formula	space group	system	measured	method	remark	result
Cs₂ReCl₆	#225	-	-	PBE0@PBE	-	net magnetic moment μ 0.3 μB per atom
half-Heusler TiCoAs	-	-	-	GW (G0W0@PBE)	-	calculated E_gap 1.7 eV
CaMg4Y	P-6m2	+0.8% biaxial strain in the (0001) plane	-	DFT (r2SCAN)	doubtful: it includes the strain energy of another functional's geometry	E_strained − E_unstrained -0.615 meV per atom
Ga₂PAs	#166	on the lattice of Al2PAs	unstrained GaP0.5As0.5 (alloy, F-43m): band gap = 2.05 eV	DFT (LDA)	-	calculated E_gap 0.0 eV
InScAl₂O₆	#14	+1% biaxial strain in the (001) plane	-	PET-MAD-S 1.6 (machine-learned potential)	without LO-TO splitting	highest-frequency Γ mode without LO–TO splitting 803 cm-1
GaAs	#194	at 8 GPa	-	DFT (r2SCAN)	-	DOS at the Fermi level 0.350 states/eV per atom
Na4Li2NiO4	P21/m	-	-	PBE+U	-	net magnetic moment μ 0.2 μB per atom
LuTbTe₂	#166	-	-	DFT (PBEsol)	-	volume 28 A^3/atom
Mg3Sb2	P-3m1	-	volume = 26.18 Å³/atom (diffraction)	PW91	-	volume 27 A^3/atom
Na₄In₂SbAs	#123	-	-	revPBE	-	formation energy per atom -0.2 eV/atom
NbSiC₂	#186	-	-	PET-OMAD-S (machine-learned potential)	-	wavenumber of the lowest-lying optical phonon at the Brillouin zone centre (negative if imaginary) 76.57 cm-1
MnS2	Pnnm	+1.5% biaxial strain in the (001) plane	-	DFT (PBE)	doubtful	mean density of states in a window of roughly ±0.2 eV centred on E_F 0.289 states/eV per atom
TiSi	Cmmm	-1.6% uniaxial strain along [001]	unstrained TiSi (yeite, FeB type, Pnma): density = 4.24 g/cm³ (single crystal, calculated from EBSD cell and empirical formula)	DFT (PBE)	-	lattice parameter along the a axis 3.663 Å; cell parameter along the b axis 4.265 Å; unit-cell parameter c 3.742 Å; theoretical density 4.315 g/cc; mean distance to the closest neighbouring atom 2.618 Å; d_min(Ti–first shell) 2.618 Å
rutile HfO₂	#136	-3% uniaxial strain along [100]	-	DFT (PBEsol)	-	E_strained − E_unstrained 4.765 meV per atom; tension-positive uniaxial stress -3.924 GPa
LaAsO₄	#36	-	LaAsO4 (P21/c): formation enthalpy = -1556.9 kJ/mol (298 K)	DFT (PBE)	-	formation energy per atom -2.2 eV/atom
NaLi₇O₄	#8	-	-	WC	-	conduction-band effective mass 0.65 m₀
rock-salt NaBr	Fm-3m	-	band gap = 7.1 eV	HSE03	-	calculated direct gap E_g,dir 5.211 eV
SiO₂	#152	-	volume = 12.56 Å³/atom (diffraction)	PW91	-	volume 13 A^3/atom
Na₃LiI₄	#215	-	-	vdW-DF	-	directionally averaged hole effective mass (harmonic mean) 1.374 m₀; polycrystalline shear modulus in the Voigt-Reuss-Hill approximation 2.82 GPa; polycrystalline Young's modulus (Hill) 7.86 GPa; c11 14.14 GPa; c12 11.46 GPa
Si₃CO₈	#5	-	-	DFT (r2SCAN)	-	calculated direct gap E_g,dir 6.696 eV
Pb₆SSe₂Te₃	#12	+3.6% biaxial strain in the (001) plane	-	PET-OMAD-S (machine-learned potential)	-	E_strained − E_unstrained 10.75 meV per atom; average in-plane normal stress (+ tensile, − compressive) 1.602 GPa
HfTi6N7	C2/m	-1.6% uniaxial strain along [001]	-	GFN1-xTB (tight binding)	-	E_strained − E_unstrained 1.911 meV per atom; tension-positive uniaxial stress -4.444 GPa
2H-AlN	-	-2.4% biaxial strain in the (0001) plane	unstrained AlN (wurtzite, P63mc): band gap = 6.1 eV (0 K)	DFT (LDA)	-	calculated direct gap E_g,dir 4.768 eV
Hf2Ti3N5	I4/mmm	+1.5% uniaxial strain along [100]	-	PET-MAD-S 1.6 (machine-learned potential)	-	volume 11 A^3/atom
Ce₂ZrO₆	#164	-0.8% biaxial strain in the (0001) plane	-	hybrid DFT (HSE06)	-	calculated E_gap 3.3 eV
InGaN₂	#59	-	In0.5Ga0.5N (alloy, wurtzite, P63mc): band gap = 1.75 eV (film, 295 K, optical absorption)	DFT (PBE)	-	calculated direct gap E_g,dir 0.459 eV
GaAl3O6	Pm	+0.8% biaxial strain in the (001) plane	-	DFT (PBEsol)	-	largest O–ligand distance in the first coordination shell 2.034 Å; lattice strain perpendicular to the (001) planes -0.451 %
Fe₂AsI	-	2D slab, +1% uniaxial strain in its plane, at right angles to a shortest lattice vector	-	DFT (PBEsol)	-	net magnetic moment μ 1.3 μB per atom
Te	Pm-3m	-	Te (P3221): volume = 33.77 Å³/atom (diffraction)	DFT (r2SCAN)	-	volume 32 A^3/atom
TiWRu2	P4/mmm	-	-	DFT (PBE)	-	mean density of states in a window of roughly ±0.2 eV centred on E_F 0.685 states/eV per atom; average electron speed at the Fermi level 4.756 10⁵ m/s
RbKLu2S4	C2/m	-	-	DFT (PBE)	-	volume 26 A^3/atom
Sr₂TiNbSe₆	#164	-	-	DFT (LDA)	-	DOS at the Fermi level 0.185 states/eV per atom